* BaMgAsH [#129]: r²SCAN mh* (harmonic average over directions) 0.630 mₑ, shear modulus (VRH average) 27.31 GPa, aggregate Young's modulus Y (VRH) 66.58 GPa, second-order elastic constant C11 96.79 GPa, second-order elastic constant C12 12.37 GPa
* LaTaN2O [Fmmm], +1.5% biaxial strain in the (100) plane, other dimensions held: r²SCAN E_strain 9.978 meV atom⁻¹, average in-plane stress (σxx + σyy)/2 (tensile > 0) 8.172 GPa
* CoNiInSb [#51], biaxial ε∥ = -1.5%, (100) plane: PBEsol longest Ni bond length in the first coordination shell 2.597 Å, out-of-plane strain normal to (100) 2.037 %
* wurtz-kesterite Ag2ZnSiS4, pressure: 3 GPa: r²SCAN average electron effective mass 0.23 mₑ
* AgSnSb [#156], biaxial ε∥ = -0.5%, (0001) plane: HSE12s computed E_gap 0.00 eV
* V3W2 [#166]: SevenNet-l3i5 (machine-learned potential) second-order elastic constant C44 43.45 GPa, Poisson's ratio from the Hill-averaged bulk and shear moduli 0.408, longitudinal sound speed in the polycrystalline material 4.887 km/s, transverse elastic wave velocity in the polycrystal 1.929 km/s, Debye temperature from elastic constants 267.1 K
* NbAu2 [P6/mmm]: PET-MAD-S 1.6 (machine-learned potential) atomic volume 17.3 Å³ per atom; vs observed: volume = 16.69 Å³/atom (diffraction)
* Ni5AgP [P4/mmm]: r²SCAN 589 nm reflectivity 61.10 %, RI at 589 nm 2.438, 589 nm extinction coefficient 3.640, RI at 193 nm 1.591, 193 nm extinction coefficient 1.637
* PbCa3S4 [#65]: BEEF-vdW E_f -1.85 eV/atom
* Ge3Si3C4 [#160], pressure: 1 GPa: r2SCAN+rVV10 computed E_gap 0.00 eV
* VWO4 [#31]: TM magnetic moment per atom 0.25 μB/atom
* Zn5Te2SSe2 [#1], P1 ordering, 39% unlike pairs: Stillinger-Weber (force field) atomic volume 24.5 Å³ per atom
* AgO2F [#20]: r2SCAN+D3(BJ) (remark: doubtful) mean Ag-site bond distance (CN = 4) 2.080 Å
* Fe6CoMn2Ni3 [#99]: PET-OMat-S (machine-learned potential) (remark: without LO-TO splitting) highest phonon wavenumber at q = 0 (without LO–TO splitting) 288 cm⁻¹
* rutile vanadium dioxide, ↑↓↑↓ spin order: PBEsol average nearest-neighbor distance 1.907 Å
* Ir4SiGe [Pmn21], +1.8% shear strain between [100] and [001]: PBEsol density of states within about 0.4 eV of the Fermi energy 0.514 states/eV per atom, E_strain 1.549 meV atom⁻¹, shear stress σs 2.027 GPa
* SnHg2ZnTe4 [#115]: PBEsol (remark: without LO-TO splitting) highest phonon wavenumber at q = 0 (without LO–TO splitting) 170 cm⁻¹
* Hf2Zr2CN3 [P3m1], at 3 GPa: r²SCAN atomic volume 11.9 Å³ per atom
* magnesium tetraboride (MgB4) [#62], biaxial ε∥ = +2.4%, (100) plane: PBEsol average electron effective mass 0.42 mₑ
* Zn3SeTe2 [#21], biaxially strained by +1.5% in the (001) plane, cell otherwise fixed: MACE-MPA-0 (machine-learned potential) E_strain 3.875 meV atom⁻¹, average in-plane stress (σxx + σyy)/2 (tensile > 0) 1.614 GPa
* TiWMoCo [Imm2], on the lattice of TiNbMoCo: PET-OMat-S (machine-learned potential) shear modulus (VRH average) 56.99 GPa, aggregate Young's modulus Y (VRH) 153.7 GPa, Poisson's ratio from the Hill-averaged bulk and shear moduli 0.348, longitudinal sound speed in the polycrystalline material 4.832 km/s, transverse elastic wave velocity in the polycrystal 2.332 km/s, Debye temperature from elastic constants 314.3 K
* MgZnSiAl2 [#107]: r2SCAN+SOC density of states within about 0.2 eV of the Fermi energy 0.292 states/eV per atom
* Ba3CaS4 [Pmma]: SevenNet-l3i5 (machine-learned potential) E_f -2.05 eV/atom
* Cd5ZnSSe5 [P3m1]: TM mh* (harmonic average over directions) 0.261 mₑ
* RbCuF6 [#148]: LDA (remark: doubtful) average electron effective mass 5.07 mₑ
* MgZrRhIn [#216]: optB86b-vdW average electron effective mass 0.72 mₑ
* montroydite (mercuric oxide): PBE0 computed minimum direct energy gap 3.326 eV
* TaCd [#67]: OFR2 atomic volume 18.8 Å³ per atom
* C26H12F6P2S4 [#2]: HSE06+D3(BJ) computed minimum direct energy gap 1.705 eV
* Ni2Co3Ru5 [Amm2], Amm2 order with 50% unlike pairs: MACE-MPA-0 (machine-learned potential) atomic volume 12.5 Å³ per atom
* PtNi3Ge2 [#99]: PBEsol atomic volume 12.8 Å³ per atom
* RuRh2In3 [I4/mmm], +0.75% biaxial strain in the (001) plane: r²SCAN atomic volume 16.6 Å³ per atom